DFT results

compound	symmetry	case	measured	functional	remark	result
ordered Sr0.25Ba0.75S	P4/mmm	-	-	WC	-	volume per atom 31 A^3/atom
Hf3CuAl3Si2	P-62m	-	-	DFT (PBEsol)	doubtful	electron-phonon resistivity at 300 K 65 μΩ·cm
TiMo5Ge2	P-4m2	-	-	MACE-MPA-0 (machine-learned potential)	without LO-TO splitting	ω_max(Γ) 296 cm^-1
Li2ThPbSe4	P2/m	-	-	DFT (PBEsol)	-	bulk modulus B0 39 GPa
Al2SnSe	I-42d	-	-	DFT-LDA	doubtful	average ε∞ 13.94; directionally averaged long-wavelength refractive index 3.734
AuIn3As2Te2	P-4m2	at p = 6 GPa	-	HSE06 hybrid DFT	-	volume per atom 28 A^3/atom
MgGa2S4	P-42m	-	-	DFT (PBEsol)	-	bulk modulus B0 48 GPa
Ca6Sn2O	Fm-3m	-	-	TASK	-	calculated energy band gap 1.0 eV
alpha-Mg2C3	-	(001) biaxial strain, ε = -1.2%	-	DFT-LDA	-	volume per atom 12 A^3/atom
Mo2N	Pmmn	-	Mo2N (I41/amd): formation enthalpy -81.89 kJ/mol (powder, 298 K, combustion calorimetry)	DFT-LDA	-	formation enthalpy -0.6 eV per atom
RbICl2	P63/mmc	-	-	r2SCAN meta-GGA	without LO-TO splitting	ω_max(Γ) 278 cm^-1
TiO	P-62m	-0.8% biaxial strain in the (10-10) plane	-	rSCAN	-	DOS within ~0.2 eV of EF 0.113 states/eV per atom
NbSnS2Se2	P-3m1	-	-	vdW-DF2	-	formation enthalpy -0.7 eV per atom
TaMo2SiC4	P3m1	-	-	DFT (PBEsol)	-	bulk modulus B0 224 GPa
Mg3Zn2HgS6	P3m1	-	-	PET-OMat-S (machine-learned potential)	-	arithmetic mean of the Voigt and Reuss shear moduli 20.76 GPa; Hill-averaged Young's modulus 55.63 GPa; C11 85.65 GPa; C12 45.10 GPa; C13 40.18 GPa; C33 98.10 GPa
4H-Ag	P63/mmc	-1.2% axial strain in the [11-20] direction	-	DFT-LDA	without LO-TO splitting	ω_max(Γ) 211 cm^-1